First-principles data

vdW-DF-cx run on trigonal NiCl2 [P-3m1, no. 164] finished: volume = 19.1 Å³/atom [measured: NiCl2 (R-3m): volume = 20.31 Å³/atom (diffraction)]
DFT-LDA run on 3R-TaSe2 finished: resistivity times mean free path, ρλ (in the basal plane) = 11.87 10⁻¹⁶ Ω m², resistivity times mean free path, ρλ (along c) = 84.60 10⁻¹⁶ Ω m²
PET-OMat-S+D3(BJ) (machine-learned potential) run on hexagonal WMoSe4 [P-6m2, no. 187] finished: volume = 19.9 Å³/atom
HSE run on rhombohedral Hg2Zn5S6Te [R3m, no. 160], (0001) plane strained biaxially by +2% finished: theoretical smallest direct gap = 0.617 eV